δ-AuSn (P63/mmc)
functional: r2SCAN+SOC
volume per atom: 22.8 Å³/atom
expt.: volume 22.35 Å³/atom (diffraction)

orthorhombic ScCoBC (Pmm2, #25)
functional: r2SCAN
lattice parameter a: 3.342 Å
unit cell dimension b: 4.567 Å
length of lattice vector c: 17.38 Å
ρ_calc: 4.760 g/cm³
average nearest-neighbour interatomic distance: 1.846 Å

orthorhombic Ti2IrAl3 (Cmmm, #65)
functional: MACE-MPA-0 (machine-learned potential)
incompressibility: 153 GPa

Al6Te2Se3S (P3m1)
functional: rev-vdW-DF2
incompressibility: 29 GPa